DFT-PBEsol run on Hf3SiO8 (P2/m, no. 10) finished: density ρ = 8.530 g cm⁻³, average nearest-neighbor distance = 1.946 Å, cell parameter a = 4.641 Å, lattice parameter b = 3.104 Å, c-axis lattice parameter = 9.349 Å, conventional unit cell angle β = 91.38 deg
MACE-MPA-0 (machine-learned potential) run on rock-salt VO (Fm-3m), +1.5% biaxial strain in the (110) plane finished: E_strain = 3.652 meV/atom, mean biaxial stress (tension positive) = 3.649 GPa
DFT-PBEsol run on lead aluminum tantalum oxide Pb2AlTaO6 (P4/mmm, no. 123) (remark: doubtful) finished: CBM effective mass = 0.41 m₀
DFT-PBEsol run on zirconium vanadium silicide ZrVSi2 (Pmn21, no. 31), shear strain of +5.4% between the [001] and [010] directions finished: D(E) averaged from about 0.2 eV below to about 0.2 eV above EF = 0.664 states/eV per atom, E_strain = 13.91 meV/atom, σ_shear = 5.462 GPa
DFT-PBEsol run on GeSi2 (C2/m, no. 12), -4.5% equibiaxial strain in (001), other strain components zero (remark: doubtful) finished: E_strain = 65.34 meV/atom
DFT-PBEsol run on WSeTe, sheet, +1.5% uniaxial strain along a shortest lattice vector finished: E_strain = 2.370 meV/atom, uniaxial stress (tension positive) = 1.543 N/m
DFT-PBEsol run on barium scandium tantalum oxide Ba2ScTaO6 (Pmm2, no. 25), uniaxial ε_[100] = +3%, ε⊥ = 0 finished: CBM effective mass = 0.49 m₀
SevenNet-l3i5 (machine-learned potential) run on ruthenium iron sulfide RuFeS4 (P2/m, no. 10) finished: shear modulus (VRH average) = 65.38 GPa, aggregate Young's modulus Y (VRH) = 171.1 GPa, Voigt-Reuss-Hill Poisson ratio ν_VRH = 0.308, longitudinal wave velocity of the polycrystalline aggregate = 6.580 km/s, S-wave velocity of the polycrystalline material = 3.463 km/s, ΘD (elastic) = 473.0 K
PET-OMat-S (machine-learned potential) run on TaVN2 (P-6) finished: bulk modulus B0 = 289 GPa
revTPSS run on Mn-Co-Ga compound Mn3Co3Ga2 (P-4m2, no. 115) (remark: doubtful: it includes the strain energy of another functional's geometry) finished: formation energy per atom = -0.16 eV/atom
DFT-r2SCAN run on MnCoFe6 (Pmm2), at 16 GPa finished: D(E) averaged from about 0.2 eV below to about 0.2 eV above EF = 1.071 states/eV per atom
PBE+D3(BJ) run on Bi2SbS3 (P3m1, no. 156) finished: formation energy per atom = -0.36 eV/atom
PBE+D3(BJ) run on Sb2Te3 (R-3m, no. 166), at 6 GPa finished: calculated bandgap energy = 0.00 eV [measured: Sb2Te3 (tetradymite, R-3m) at ambient pressure: band gap 0.3 eV (298 K)]
DFT-PBEsol run on SiGe (R-3m, no. 166), -0.5% isotropic strain within the (0001) plane (remark: without LO-TO splitting) finished: ω_max(Γ) = 470 cm-1 [measured: Si0.5Ge0.5 (diamond-type random alloy, Fd-3m): highest zone-centre phonon 490 cm⁻¹ (film, 300 K, Raman scattering)]
DFT-r2SCAN run on aluminum gallium arsenide Al5GaAs6 (P31m, no. 157) finished: elastic constant C33 = 161.4 GPa, elastic constant C44 = 36.21 GPa, Voigt-Reuss-Hill Poisson ratio ν_VRH = 0.255, calculated Vickers hardness (empirical relation) = 6.671 GPa, longitudinal wave velocity of the polycrystalline aggregate = 5.822 km/s, S-wave velocity of the polycrystalline material = 3.341 km/s
DFT (LDA) run on trigonal Te finished: bulk modulus B0 = 42 GPa [measured: bulk modulus 22 GPa (trigonal)]